Simulation summary

According to DFT (r2SCAN), CaAu$_2$Ga$_2$ in I4/mmm has an E$_{form}$ of -0.57 eV/atom. According to r2SCAN+rVV10, C$_{14}$H$_{20}$FNOS in P2$_1$ has an electron effective mass m* of 5.80 m_e. According to DFT (r2SCAN), Mg2RhO2(BO3) in Pbam has an avg. Bader vol. (Mg) of 4.5 Å³, an avg. Bader vol. (Rh) of 11.9 Å³, an avg. Bader vol. (B) of 1.6 Å³ and an avg. Bader vol. (O) of 12.8 Å³. At the DFT (r2SCAN) level, YAu4Sn2 in R-3m shows a V$_{zz}$(Y) of -0.44 ×10²¹ V/m² and an asymmetry parameter of the electric field gradient at Y of 0.00. According to r2SCAN+rVV10, Cs$_2$LiEuCl$_6$ in Fm$\bar{3}$m has an electron effective mass m* of 5.50 m_e. According to DFT (r2SCAN), C15 HfNi$_2$ in Fd$\bar{3}$m has a reflectance at a wavelength of 450 nm of 53 %, a reflectance at a wavelength of 550 nm of 65 %, a reflectance at a wavelength of 633 nm of 70 % and a reflectance at a wavelength of 650 nm of 71 %. According to DFT (r2SCAN), LaZn3Al in Cmme (remark: metallic, and in good metals electrons carry most of the heat) has a K/G of 1.65, a longitudinal wave velocity of 4.80 km/s, a transverse wave speed c$_T$ of 2.78 km/s, a mean sound velocity v$_m$ of 3.08 km/s, a Debye temperature θ$_D$ of 341 K and an amorphous limit of the lattice thermal conductivity of 0.79 W m-1 K-1. At the DFT (r2SCAN) level, ScMn4Al8 in I4/mmm shows a V/N of 15.0 A^3/atom. In experiments on ScMn4Al8 (I4/mmm), the volume is 14.99 Å³/atom (diffraction). At the r2SCAN+rVV10 level, Sr$_2$PaS$_4$ in Pbam shows a 6d-projected electron count per Pa site in the occupied bands of 2.3, a 5f-projected electron count per Pa site in the occupied bands of 1.8, a protactinium 5f band centre (filled states only, valence band top at zero) of -1.26 eV, a 3p-projected electron count per S site in the occupied bands of 4.9 and a sulfur 3p band centre (filled states only, valence band top at zero) of -3.50 eV. At the DFT (r2SCAN) level, Sc$_3$Rh$_2$IrSn$_3$ in P$\bar{6}$2m shows a reflection dip wavelength λ$_{dip}$ of 440 nm and a R at the reflectance dip of 45 %. At the DFT (r2SCAN) level, In$_2$Sn$_7$ in P$\bar{3}$1m shows a DOS at the Fermi level of 0.48 per eV per atom. At the r2SCAN+rVV10 level, CuIBr3 in P-1 shows a magnetic moment of 0.00 μB per atom. At the r2SCAN+rVV10 level, Ac$_2$MgN$_2$I$_2$ in I4/mmm shows an electron effective mass m$_n$* (density of states) of 0.52 m_e, a conduction-band effective DOS at 300 K of 9.4e+18 cm⁻³, an E$_{CB2}$ − E$_{CB1}$ of 0.58 eV, a valence-band hole effective mass of 1.0 m_e, a valence band DOS mass of 2.0 m_e and a valence-band effective DOS at 300 K of 7.3e+19 cm⁻³. According to hybrid DFT (HSE06), Ca$_{11}$Si$_9$As$_{16}$ in P1 has a calculated minimum direct band gap of 1.45 eV and a calculated band gap with SOC of 1.15 eV. According to DFT (r2SCAN), Fe$_2$B in Fddd has a V$_{zz}$(B) of 0.90 ×10²¹ V/m², an asymmetry parameter of the electric field gradient at B of 0.08, an absolute value of eQV_zz/h at the boron nucleus of 0.886 MHz and a max. NQR freq. (B) of 0.443 MHz. At the hybrid DFT (HSE06) level, Li$_2$VF$_4$ in Imma shows a calculated energy gap of 4.47 eV.